DFT results

ordered CuGa0.5In1.5 in P-4m2 by MACE-MPA-0 (machine-learned potential) (remark: without LO-TO splitting) → highest optical phonon frequency at Γ 160 cm-1
Ti2Ru3AgAl2 intermetallic in I-4m2 by PET-MAD-S 1.6 (machine-learned potential) → isotropic shear modulus μ (Hill approximation) 84.95 GPa, Young's modulus (Voigt–Reuss–Hill average) 219.9 GPa, single-crystal elastic constant C11 296.6 GPa, single-crystal elastic constant C12 123.0 GPa, single-crystal elastic constant C13 129.7 GPa, single-crystal elastic constant C33 248.7 GPa
mercury telluride HgTe in P42/mnm, +1.5% biaxial strain parallel to (001) by Stillinger-Weber (force field) (remark: without LO-TO splitting) → highest optical phonon frequency at Γ 199 cm-1; vs experimental value: HgTe (zinc blende, F-43m): highest zone-centre phonon 116 cm⁻¹ (film, 1.5 K, resonant Raman scattering)
ordered ScP0.25As0.75 in Cmmm by WC → DOS within ~0.2 eV of EF 0.137 states/eV per atom